PbTiF6 (Fm-3m); DFT (LDA); compression modulus 64 GPa
K2Na2SeTe (P4mm); DFT-PBEsol; ε_s 9.4
CuSnS3 (R-3), -0.75% uniaxial strain parallel to [0001]; rVV10; theoretical energy gap 0.00 eV
CdZn3S2Se2 (Pm); DFT (LDA) (remark: doubtful: it includes the strain energy of another functional's geometry); formation energy -0.71 eV atom⁻¹
AcCuTeO6 (P312), +3.6% shear strain between [11-20] and [0001]; DFT-r2SCAN (remark: without LO-TO splitting); maximum zone-center phonon frequency (no LO-TO splitting) 714 cm⁻¹
tetragonal diplatinum silicide; DFT-HSE06; volume 15.3 A^3/atom [lab value: volume = 15.49 Å³/atom (diffraction)]
Al5P3Sb2 (R3m); r2SCAN+SOC; theoretical lowest direct band-gap energy E_dir 0.684 eV
InGa2N3 (I-4m2), -1.5% uniaxial strain parallel to [001]; DFT-PBEsol; theoretical energy gap 0.73 eV
BaGaGe (P-6m2); DFT-PBEsol; volume 26.8 A^3/atom
MgLu3O (Pm-3m), (111) biaxial strain, ε = +3%; SCAN+rVV10; volume 21.0 A^3/atom
Cd5In2S8 (I-4m2); DFT-r2SCAN; ε_s 9.4
YRhTe (F-43m); TM; electron band mass 0.26 mₑ